Simulation summary

crystal & symmetry & case & functional & remark & result & lab value \\
\hline
CrF₅ & No. 57 & Ta_Cr, on 1 of 4 sublattice sites & HSE06 & - & calculated energy gap between occupied and unoccupied states 2.851 eV; total spin magnetic moment of the cell 3 μ_B; maximum spin magnetic moment on a single atom 1.022 μ_B & - \\
Ta₂GaC MAX phase & No. 194 & Ge_Ga, on 1 of 8 sublattice sites & PBEsol & doubtful & energy of substitution 0.17 eV & - \\
WAlO₄ & No. 12 & B_O (site 2 of 3), on 1 of 24 sublattice sites & r2SCAN & - & total spin magnetic moment of the cell 1 μ_B; maximum spin magnetic moment on a single atom 0.294 μ_B & - \\
Fe₁₄AlSi & No. 123 & neutral V_Fe (site 5 of 5), supercell size: 32 atoms, reference: pure elements & r2SCAN & - & formation enthalpy 1.88 eV & - \\
BaLaTe2 & P4/mmm & Se substituting for Te (next to 4 Ba and 2 La), 1 in 16 & MS-PBEl & - & density of states N(E) averaged over approximately EF ± 0.4 eV 0.494 states/eV per atom & - \\
Ti₃Pt₅ & No. 123 & neutral V_Pt (next to 2 Pt and 8 Ti), 32-atom supercell & r2SCAN & - & average outward displacement of the defect's nearest neighbors -0.047 Å; max. displacement of host atoms 0.060 Å & - \\
TaMoC₂ & No. 143 & - & WC & - & density of states N(E) averaged over approximately EF ± 0.4 eV 0.320 states/eV per atom & - \\
K4InBr5 & I4/m & - & SCAN+rVV10 & doubtful: it includes the strain energy of another functional's geometry & formation energy from the elements -1.85 eV atom⁻¹ & - \\
(0 1 0) CaY₅Se₆ surface & No. 12 & 6.0 Å thick film & PBEsol & - & work function Φ 2.88 eV & - \\
(0 1 0) PbCuF₄ surface & No. 12 & 8.6 Å thick film & HSE06 & - & ionization potential 8.98 eV & - \\
Pt₅PdCu₆ & No. 10 & - & MACE-MPA-0 (machine-learned potential) & - & formation energy from the elements -0.14 eV atom⁻¹ & - \\
In2S & R-3m & Tl substituting for In (3-fold site), 1 in 16 & HSE06 & doubtful: it includes the strain energy of another functional's geometry & energy of substitution 0.10 eV & - \\
CoPd₃Si₄ & No. 6 & - & PBEsol & - & density of states N(E) averaged over approximately EF ± 0.4 eV 0.276 states/eV per atom & - \\
(1 0 1) Hf₅Te₄ surface & No. 87 & 14.1 Å thick film & SOGGA & - & density of states N(E) averaged over approximately EF ± 0.2 eV 0.663 states/eV per atom & - \\
(1 0 0) Co₂PtPd surface & No. 129 & 8.0 Å thick film & HSE06 & - & density of states N(E) averaged over approximately EF ± 0.2 eV 0.245 states/eV per atom; spin polarisation of the electronic states near the Fermi level -9.03 %; maximum spin magnetic moment on a single atom 2.441 μ_B & - \\
(0001) K₂Na₂HgAs₂ surface & No. 166 & 9.4 Å thick film & HSE03 & - & calculated VBM–CBM gap 1.10 eV & - \\
CdHg₄S₅ & No. 8 & - & r2SCAN & - & volume per atom 25.9 Å³ per atom & - \\
Mg₂Pt₃Al & No. 65 & - & r2SCAN & - & formation energy from the elements -1.00 eV atom⁻¹ & - \\
FeCoAl & P3m1 & neutral Fe vacancy (8-fold site), 36-atom cell & r2SCAN+rVV10 & - & density of states N(E) averaged over approximately EF ± 0.4 eV 0.520 states/eV per atom; spin polarisation of the electronic states near the Fermi level -31.62 %; maximum spin magnetic moment on a single atom 2.954 μ_B & - \\
TiCoSn & No. 62 & Cd_Sn, on 1 of 8 sublattice sites & HSE06 & doubtful: the average over energy may be far from the value at the Fermi level itself, and can even change the other way & density of states N(E) averaged over approximately EF ± 0.4 eV 0.381 states/eV per atom & - \\
MgZrIrAl & No. 216 & Ta_Zr, on 1 of 8 sublattice sites & r2SCAN & - & a-axis length 6.412 Å; average nearest-neighbor distance at the 8-coordinate dopant site 2.711 Å; relative variation of the volume per atom -0.345 % & - \\
Ca4Bi6O13 & Pm & Na substituting for Ca, 1 in 8 & HSE06 & - & calculated widest gap in the density of states around EF 1.755 eV; calculated energy gap between occupied and unoccupied states 1.236 eV; total spin magnetic moment of the cell 1 μ_B; maximum spin magnetic moment on a single atom 0.254 μ_B & undoped Ca4Bi6O13 (Amm2): band gap = 2.82 eV (powder, diffuse reflectance) \\
(1 1 0) TiNbMnRu surface & No. 99 & 15.0 Å thick film & HSE06 & doubtful: it includes the strain energy of another functional's geometry & surface energy 3.14 J/m² & - \\
K3OBr & P4/mbm & (100) surface, 14.5 Å film & r2SCAN & - & ionization potential 1.53 eV & - \\
(1 0 0) MgCd₂O₃ surface & No. 36 & 10.5 Å thick film & SevenNet-l3i5+D3(BJ) (machine-learned potential) & - & surface energy 1.04 J/m² & - \\
Y8CP3Se3 & R-3m & - & r2SCAN & - & density of states N(E) averaged over approximately EF ± 0.4 eV 0.455 states/eV per atom & - \\
Mn₂GeS₄ & No. 141 & Br_S, on 1 of 16 sublattice sites & PBEsol & - & c-axis lattice parameter 10.27 Å; average nearest-neighbor distance at the 4-coordinate dopant site 2.844 Å; relative variation of the volume per atom 9.654 % & - \\
TaNb₂WS₈ & No. 160 & - & OFR2 & - & density of states N(E) averaged over approximately EF ± 0.4 eV 0.523 states/eV per atom & - \\
Na2TeF6 & P312 & - & PBEsol & doubtful & volume per atom 15.4 Å³ per atom & - \\
(1 0 0) Mn₃P surface & No. 82 & 8.8 Å thick film & r2SCAN & - & calculated VBM–CBM gap 0.00 eV & bulk Mn3P (I-4): band gap = 0 eV (a metal, no gap) \\
MgCd₂Hg₂Te₅ & No. 8 & Ga_Hg (site 1 of 2), on 1 of 6 sublattice sites & r2SCAN+D3(BJ)-ATM & - & calculated widest gap in the density of states around EF 0.727 eV; calculated energy gap between occupied and unoccupied states 0.000 eV & - \\
(112̄0) Ta₂MoCrN₄ surface & No. 187 & 4.2 Å thick film & PBEsol+DMFT & - & calculated VBM–CBM gap 0.00 eV & - \\